Al6 Ga1 P7 (space group No. 160) by GGA-PBE => volume 20.9 Å³ per atom
B6 P1 (space group No. 166) by GGA-PBEsol => lattice constant a 5.971 Å, lattice constant c 11.79 Å, density 2.623 g/cm³, mean distance to the nearest neighbour 1.762 Å, shortest distance from P to its first shell of neighbours 1.909 Å, longest distance from P to its first shell of neighbours 1.909 Å [measured: a = 5.984, c = 11.85 Å (rhombohedral, hexagonal axes), density = 2.597 g/cm³ (boron carbide type, 300 K, X-ray)]
cubic SrTiO3 (space group Pm-3m), +1.6% biaxial strain in the (001) plane by LDA => volume 11.8 Å³ per atom [measured: unstrained SrTiO3 (Pm-3m): volume = 11.85 Å³/atom (diffraction)]
Ni3 Sn1 (space group No. 225) by r²SCAN => lowest optical phonon at the zone centre (negative if imaginary) 165.2 cm⁻¹
Li2 Ni1 S4 Ti1 (space group No. 10) by PET-OMat-S (machine-learned potential) => lowest optical phonon at the zone centre (negative if imaginary) -77.62 cm⁻¹
Ga1 In3 Sb4 (space group No. 160), +2.25% [0001] uniaxial strain by GGA-PBE => mean transverse strain -0.478 %
Ge1 O8 Si1 Sn4 (space group No. 156) by GGA-PBE => volume 16.8 Å³ per atom
Al2 In1 O6 Sc1 (space group No. 146), ε_biax = -2% in the (0001) plane by GGA-PBEsol (remark: doubtful) => hole mass (harmonic mean over directions) 2.078 m_e
Cs1 Ga1 O1 Se1 (space group No. 25) by GGA-PBE => density of states within about 0.2 eV of the Fermi level 0.204 states/eV per atom, mean Fermi velocity 3.379 10⁵ m/s
rhombohedral Al₄C₃ (space group No. 166) by LDA => volume 11.1 Å³ per atom [measured: volume = 11.42 Å³/atom (diffraction)]
As2 V1 Y1 (space group No. 123), ε_biax = -3% in the (001) plane by GGA-PBEsol => net magnetic moment 0.00 μB per atom
NiAs-type CrTe by HSE (remark: not the ground state) => largest spin moment on one atom 3.777 μB [measured: ordered moment = 2.45 μB (NiAs type, for Cr)]
1T-SnSe₂ (space group No. 164) by PBE+D3(BJ) => shear modulus (Hill average) 19.65 GPa, Young's modulus (Hill average) 49.54 GPa, elastic constant C11 102.6 GPa, elastic constant C12 28.32 GPa, elastic constant C13 18.00 GPa
cristobalite-type BPO4 (space group I-4), -2% biaxial strain in the (001) plane by GGA-PBE (remark: without LO-TO splitting) => highest zone-center phonon frequency 1083 cm⁻¹
C4 Ge2 Pb3 Sn3 (space group No. 156) by r2SCAN+rVV10 => volume 21.4 Å³ per atom
As1 Ga2 P1 (space group No. 156), ε_biax = -3% in the (101̄0) plane, all other strains zero by GFN1-xTB (tight binding) => energy relative to the unstrained cell 20.98 meV/atom, mean in-plane stress, positive in tension -5.195 GPa
C4 Mo3 Ti1 (space group No. 12), ε_biax = -1% in the (001) plane by GGA-PBEsol => longest distance from Mo to its first shell of neighbours 2.187 Å, strain normal to the (001) plane 0.625 %
Fe5 Y1 (space group No. 191), ε_biax = -3% in the (0001) plane, all other strains zero by GGA-PBE => computed band gap 0.00 eV
austenite (Fe) by PET-OMat-S (machine-learned potential) (remark: not the ground state) => volume 10.3 Å³ per atom [measured: volume = 11.89 Å³/atom (diffraction)]
Sb4 Se1 Te5 (space group No. 1), ε_biax = +1% in the (010) plane, all other strains zero by PBE+D3(BJ) (remark: doubtful: it relaxed to a cell whose proportions differ from the given one's by over 8%) => energy relative to the unstrained cell 1.664 meV/atom, mean in-plane stress, positive in tension 0.848 GPa
Ge3 Si7 Sn4 (space group No. 160), under 3 GPa by GGA-PBE => density of states within about 0.4 eV of the Fermi level 0.127 states/eV per atom
Si1 Ta2 (space group No. 140), ε_biax = +2% in the (100) plane by GGA-PBE => density of states at the Fermi level 0.526 states/eV per atom, energy relative to the unstrained cell 13.00 meV/atom, mean in-plane stress, positive in tension 6.343 GPa
Li4 Mn3 O12 Sc3 (space group No. 22) by r²SCAN => net magnetic moment 0.45 μB per atom
rhombohedral CsPbF₃ by GGA-PBEsol => formation energy -2.53 eV per atom
Co1 Ru1 Si4 (space group No. 123), under 4 GPa by GGA-PBEsol => volume 13.3 Å³ per atom
As1 Ga3 P2 (space group No. 119), lattice fixed to that of In₃P₂As by GGA-PBEsol => bulk modulus 21 GPa
Nb1 O6 Pb2 Sc1 (space group No. 25), +1.6% [010] uniaxial strain by GGA-PBEsol (remark: doubtful) => mean electron effective mass 0.79 electron masses
Bi2 O7 Rh2 (space group No. 227) by LDA => density of states within about 0.4 eV of the Fermi level 0.377 states/eV per atom
In1 O3 Sc1 (space group No. 161), ε_biax = +0.75% in the (101̄0) plane by GGA-PBE => mean electron effective mass 0.39 electron masses
Al4 Nb1 Ti1 (space group No. 38) by PET-OMAD-S (machine-learned potential) (remark: without LO-TO splitting) => highest zone-center phonon frequency 346 cm⁻¹
La2PdNiSi4 (space group Amm2) by PET-OMat-S (machine-learned potential) => volume 19.1 Å³ per atom
Cr1 O12 Te1 W2 (space group No. 44) by PET-OMat-S (machine-learned potential) => volume 13.9 Å³ per atom